Computed values

Within r²SCAN, Mg substituting for In (site 4 of 5) in In5BN3P3 (P3m1) (20% Mg) is found to have an a-axis lattice constant of 3.619 angstrom, a lattice parameter c of 18.66 angstrom, a mean dopant-site bond length (CN = 4) of 2.137 angstrom and an atomic volume change ΔΩ/Ω0 of -2.762 %.

Within GGA-PBEsol, a cesium dibromoiodide(10-10) slab (R-3m) (14.8 Å thin film) is found to have an ionization potential (IP) of 5.79 eV.

Sb substituting for Sc in scheelite-type ScVO4 (I41/a) (1 in 4) was studied in evGW0@r2SCAN, where its computed largest eigenvalue gap in the neighborhood of the Fermi level equals 3.363 eV and its computed highest occupied to lowest unoccupied eigenvalue gap equals 3.363 eV. Experimentally, undoped ScVO4 (I41/amd) has an optical gap of 3.49 eV (77 K, lowest band of the luminescence excitation spectrum).

A P atom occupying a Se lattice site in Mo2SSeTe2 (P1) (1 of 6 replaced) was studied in r2SCAN+rVV10, where its a-axis lattice constant equals 3.398 angstrom, its b-axis lattice constant equals 5.856 angstrom, its lattice parameter c equals 7.105 angstrom, its mean dopant-site bond length (CN = 3) equals 2.418 angstrom and its atomic volume change ΔΩ/Ω0 equals -1.417 %.